Simulation summary

formula; space group; system; theory; cell volume per atom [Å3/atom]; experiment
La6InAgZn4; I4/mmm; -; r2SCAN; 27; -
BaCa8As2P4; P1; -; r2SCAN; 29; -
CsBeBr₂Cl; Cmc2₁, #36; -; r2SCAN; 33; -
Li₄CuNBr₂; Immm, #71; -; HSE06; 17; -
Sc₂GeTe; P6₃/mmc, #194; +1.2% uniaxial strain along [11-20]; MACE-MPA-0 (machine-learned potential); 24; -
Rh₂Sb; Fm3̄m, #225; -; r2SCAN; 18; Rh2Sb (Pnma): volume = 15.89 Å³/atom (diffraction)
W2RhAg; I4/mmm; -; SOGGA; 15; -
Ti₄AuAg; P4/mmm, #123; -; BEEF-vdW; 17; -